Ni-Co-Al compound NiCo₂Al₃ (space group P4/mmm, No. 123) by GGA-PBEsol => calculated band gap 0.00 eV
1T-NbSe2 (space group P-3m1) by r2SCAN+D3(BJ) => calculated band gap 0.00 eV; vs measured: NbSe2 (2H, P63/mmc): band gap = 0 eV (a metal, no gap)
Bi2OS2 (space group P4/nmm), +3% biaxial strain in the (110) plane by PBEsol+D3 => calculated band gap 0.76 eV; vs measured: Bi2OS2 (P4/nmm): optical gap = 0.99 eV (from a Tauc plot that assumes a direct transition, at an unstated temperature, by diffuse reflectance, on a powder)
strontium copper oxide (Sr₂CuO₄) (space group I4/mmm, No. 139) by LDA => calculated band gap 0.00 eV
bismuth aluminum telluride (BiAlTe₃) (space group P2₁/m, No. 11), cell parameters taken from BiSbTe₃ by PBE0-1/3 (remark: doubtful: the k-mesh, or the interpolation on it, may be too coarse) => calculated band gap 1.49 eV
Co6ZnGaSi4 (space group P6/mmm) by HSE12s => calculated band gap 0.00 eV
cadmium magnesium zinc telluride (Cd₂MgZn₃Te₆) (space group P1, No. 1) by r²SCAN => calculated band gap 1.62 eV
Ag₂PbTiS₂Se₂ (space group C2, No. 5) by MGGAC => calculated band gap 0.37 eV
RbKCaSnO₄ (space group P2/m, No. 10), under biaxial strain of -1.5% in the (001) plane by HSE06 => calculated band gap 3.91 eV
3R-copper gallium oxide, under biaxial strain of +1% in the (101̄0) plane by GW (G₀W₀@PBEsol) => calculated band gap 2.00 eV; vs measured: unstrained CuGaO2 (R-3m): band gap = 2.55 eV (powder, optical absorption)
Li6S2Se (space group I4/mmm) by DD-RSH-CAM => calculated band gap 4.95 eV
rock-salt MgSe (space group Fm-3m) by DD-r2SCANH => calculated band gap 3.38 eV; vs measured: MgSe (zincblende, F-43m): band gap = 4.0 eV
strontium iron lead oxide (Sr₃Fe₂PbO₉) (space group P3̄m1, No. 164) by HSE12s => calculated band gap 0.00 eV
Mg-Sc-Zr compound MgScZr (space group P3m1, No. 156) by LDA => calculated band gap 0.00 eV
LaIr2B2 (space group Fddd) by TM => calculated band gap 0.00 eV
Ga3PN2 (space group Cmc21), on the lattice of Ga3AsN2 by DSH => calculated band gap 2.79 eV